In experiments on C4H6N4O3S2 (P-1), the volume is 10.81 Å³/atom (100 K, diffraction). rVV10 predicts that C4H6N4O3S2 (space group P-1) has a V/N of 10.6 A^3/atom.

MACE-MPA-0 (machine-learned potential) gives Cs3Na3As2 (space group P3m1) a V/N of 40.6 A^3/atom.

Experimentally, unstrained Lu2S3 (corundum, R-3c) has a band gap of 3.18 eV. HSE06 predicts that Lu2S3 (space group Pnma) (uniaxially strained by -2% along [001]) has a calculated band gap of 1.49 eV.

HSE06 gives AgInSiSe4 (space group I-4) a calculated band gap of 2.28 eV.

LDA predicts that SnTiH6 (space group Fm-3m) (remark: without LO-TO splitting) has an ω_max(Γ) of 1674 cm^-1.

PBEsol gives CrGaB2O6 (space group R-3) (spins parallel) a largest atomic spin magnetic moment of 2.804 μ_B.

vdW-DF-C09 predicts that HfMgTi2Bi2 (space group I4mm) has an E_f of -0.15 eV atom⁻¹.

PBEsol gives Pb2KCuS2F2 (space group P-4m2) (lattice fixed to that of Pb2AgCuS2F2) a hole effective mass mh* harmonically averaged over directions of 0.779 m_e.

SevenNet-0 (machine-learned potential) predicts that CaInSn (space group P63/mmc) has a lowest zone-center optical phonon frequency (negative if imaginary) of -56.30 cm^-1.

r2SCAN+SOC predicts that Ti3VMoC5 (space group Cm) has a DOS within ~0.2 eV of EF of 0.311 states/eV per atom.

In experiments on unstrained Ti3C2Si (312 MAX phase, P63/mmc), a = 3.067, c = 17.671 Å. In experiments on unstrained Ti3C2Si (P63/mmc), the density is 4.52 g/cm³ (theoretical density from lattice parameters). r2SCAN gives Ti3C2Si (space group P63/mmc) (+1% biaxial strain in the (10-10) plane) a unit-cell parameter c of 17.86 Å, a mass per unit volume of 4.444 g/cm³, a ⟨dNN⟩ of 2.207 Å, a minimum first-shell distance around Ti of 2.084 Å, a longest Ti bond length in the first coordination shell of 2.201 Å and an out-of-plane strain ε⊥ for the (10-10) orientation of -0.485 %.

PBEsol predicts that Zn2Gd (space group Fd-3m) has a DOS within ~0.2 eV of EF of 0.630 states/eV per atom and a largest atomic spin magnetic moment of 6.822 μ_B.

vdW-DF-C09 predicts that Ta2Pt (space group I4/mmm) has a V/N of 16.7 A^3/atom.

OFR2 gives BaPdZn3 (space group Pm-3m) (at 4 GPa) a V/N of 21.7 A^3/atom.

PET-OMat-S (machine-learned potential) predicts that Pd6CuAuIn2 (space group P-1) (+0.8% equibiaxial strain in (001)) has a total energy per atom referenced to zero strain of 1.437 meV atom⁻¹ and an avg. in-plane stress (+ = tension) of 1.742 GPa.

SCAN+rVV10 gives Sc3As2Se (space group P63/mmc) (lattice fixed to that of Sc3As2Te) a calculated band gap of 0.00 eV.